First-principles data

PET-MAD-S 1.6 (machine-learned potential) predicts that Ag3InGa2C3 (space group P-62m, hexagonal) (remark: without LO-TO splitting) has an ω_max(Γ) of 697 cm⁻¹.
DFT (r2SCAN) gives Ca2H3PO6 (space group P-62m) (remark: without LO-TO splitting) an ω_max(Γ) of 3870 cm⁻¹.
PBE+D3(BJ) gives ordered GaP0.5Sb0.5 (space group P-4m2, tetragonal) ((001) plane strained biaxially by +1%) (remark: without LO-TO splitting) an ω_max(Γ) of 325 cm⁻¹.
In experiments on SrO (Fm-3m), the highest zone-centre phonon is 227 cm⁻¹ (infrared dielectric response). r2SCAN+rVV10 predicts that SrO (space group P4/nmm) (remark: without LO-TO splitting) has an ω_max(Γ) of 385 cm⁻¹.
DFT-PBE predicts that strontium gallium tantalate (space group I4/m, tetragonal) ((001) plane strained biaxially by +1%) (remark: without LO-TO splitting) has an ω_max(Γ) of 800 cm⁻¹.
MACE-MPA-0 (machine-learned potential) gives ordered In0.5Al1.5O3 (space group R3, rhombohedral) (remark: without LO-TO splitting) an ω_max(Γ) of 692 cm⁻¹.
PBE+D3(BJ) gives ordered GaTe0.5Se0.5 (space group R3m, rhombohedral) (remark: without LO-TO splitting) an ω_max(Γ) of 287 cm⁻¹.
GFN1-xTB (tight binding) predicts that ordered Sn0.7Si0.3 (space group R3m, rhombohedral) (remark: without LO-TO splitting) has an ω_max(Γ) of 476 cm⁻¹.
In the lab, unstrained SiC (3C (zinc blende), F-43m) shows a highest zone-centre phonon of 797.5 cm⁻¹ (292 K, FTIR reflectance). DFT (r2SCAN) predicts that 3C-SiC (space group F-43m) (+1% uniaxial strain along [001]) (remark: without LO-TO splitting) has an ω_max(Γ) of 795 cm⁻¹.
MACE-MPA-0+D3(BJ) (machine-learned potential) gives HgO (space group P3221) (-1.5% biaxial strain in the (0001) plane) (remark: without LO-TO splitting) an ω_max(Γ) of 551 cm⁻¹.
PET-OMat-S (machine-learned potential) predicts that Pd3Ni5Ge2Si2 (space group P3m1, trigonal) (remark: without LO-TO splitting) has an ω_max(Γ) of 349 cm⁻¹.
MACE-MPA-0 (machine-learned potential) gives SnGeSi2O8 (space group C2) (remark: without LO-TO splitting) an ω_max(Γ) of 1042 cm⁻¹.